DFT results

Crystal & Space group & Case & Method & Result & lab value \\
\hline
CeCuGe & P6_3/mmc & +1.6% biaxial strain in the (0001) plane, other dimensions held & r2SCAN & density of electronic states g(E) within roughly 0.2 eV on either side of the Fermi level 0.481 states/eV per atom; spin polarization near E_F 81.39 %; largest atomic spin magnetic moment 0.987 μB; strain energy per atom 6.376 meV per atom; mean in-plane stress σ_∥ (positive = tensile) 3.051 GPa & unstrained CeCuGe (P63/mmc): ordered moment = 1.11 μB (for Ce, 1.5 K, neutron powder diffraction) \\
GeHf2N & P6_3/mmc & on the lattice of Ti2GeN & PBEsol & density of electronic states g(E) within roughly 0.2 eV on either side of the Fermi level 0.285 states/eV per atom & - \\